Simulation summary

| formula | symmetry | system | functional | computed Eg [eV] | lab value |
|---|---|---|---|---|---|
| Zr5Mo2 | I4/mmm, no. 139 | on the lattice of Nb5Mo2 | HSE03 | 0.00 | - |
| MgSc2Zr | P4/mmm, no. 123 | - | HSE | 0.00 | - |
| TaPt2Se3Te3 | P3m1, no. 156 | - | HSE06+D3(BJ) | 0.00 | - |
| Pt2CuGa | P4/mmm, no. 123 | - | r²SCAN | 0.00 | - |
| Nb2P | Pnma, no. 62 | - | AM05 | 0.00 | - |
| BaSr4Ca4 | I4/mmm, no. 139 | - | HSE12s | 0.00 | - |
| SiP2O7 | P63/m | +1% biaxial strain in the (0001) plane | GGA-PBEsol | 5.92 | - |
| ordered PtSe1.2Te0.8 | P-3m1, no. 164 | - | r2SCAN+rVV10 | 0.00 | - |
| Pb3Sn2ZnS6 | C2/m, no. 12 | - | HSE | 0.74 | - |
| OsGaO4 | P2_1/c, no. 14 | -0.5% biaxial strain in the (100) plane | r²SCAN | 0.00 | - |
| wurtzite ZnSe | P6_3mc, no. 186 | -1.5% uniaxial strain along [1-100] | evGW0@r2SCAN | 2.70 | unstrained ZnSe (wurtzite, P63mc): band gap = 2.8 eV (300 K, direct) |
| VS2 | Pa-3 | spins tetrahedral | HSE | 1.94 | - |
| C10H12N2 | Cc, no. 9 | at 1 GPa | evGW@r2SCAN | 5.44 | - |
| Lu2Si2O7 | C2/m, no. 12 | at 4.5 GPa | HSE | 6.61 | Lu2Si2O7 (C2/m) at ambient pressure: optical gap = 7.15 eV (10 K, exciton peak in synchrotron VUV luminescence excitation) |
| SrBi2PbO6 | R3 | on the lattice of SrBi2TiO6 | HSE | 3.15 | - |
| Ba2HfTaO6 | P4/mmm, no. 123 | +2% biaxial strain in the (110) plane | LAK | 0.00 | - |
| PbGeIn2F10 | C2 | - | PBEsol+D3(BJ) | 3.12 | - |
| NbWFe2Co8 | P-4m2, no. 115 | - | N12 | 0.00 | - |
| Sr2Ni4Mg3Zn3 | Cmmm, no. 65 | - | r²SCAN | 0.00 | - |
| Sr2CdSb2 | Cmc2_1, no. 36 | - | LDA | 0.59 | - |
| Ta2Al3Ti2 | R-3m | - | HSE | 0.00 | - |
| SnTiMoS6 | P3m1, no. 156 | on the lattice of SnZrMoS6 | GGA-PBEsol | 0.00 | - |
| Se | C2/c, no. 15 | at 4 GPa | HSEsol | 0.96 | Se (hexagonal selenium, P3121) at ambient pressure: band gap = 1.8 eV (quoted experimental value) |
| γ-TiAl | P4/mmm | +4.5% shear strain between [110] and [001] | LDA (VWN) | 0.00 | unstrained TiAl (phase not stated): band gap = 0 eV (metallic, no gap) |
| FeNiAl2 | P4/mmm, no. 123 | - | MS0 | 0.00 | - |
| SrMg2Sb2O8 | R-3, no. 148 | +2.25% biaxial strain in the (0001) plane | WC | 1.94 | - |
| CaPt2ZnGe | P4/nmm | on the lattice of CaPt2ZnSi | AM05 | 0.00 | - |
| PbO | Pmn21 | - | r2SCAN+rVV10 | 2.03 | PbO (phase not stated): band gap = 2.8 eV |
| HfNbSnS6 | R3, no. 146 | - | HSE | 0.00 | - |
| NbVRu4Zn2 | P4/mmm, no. 123 | - | LDA | 0.00 | - |
| Pb7SSe5Te | R3m, no. 160 | +3% uniaxial strain along [0001], other dimensions held | HSE | 0.76 | - |
| Hg3Zn4Te7 | R3m, no. 160 | -4.5% biaxial strain in the (0001) plane | HSE | 0.52 | - |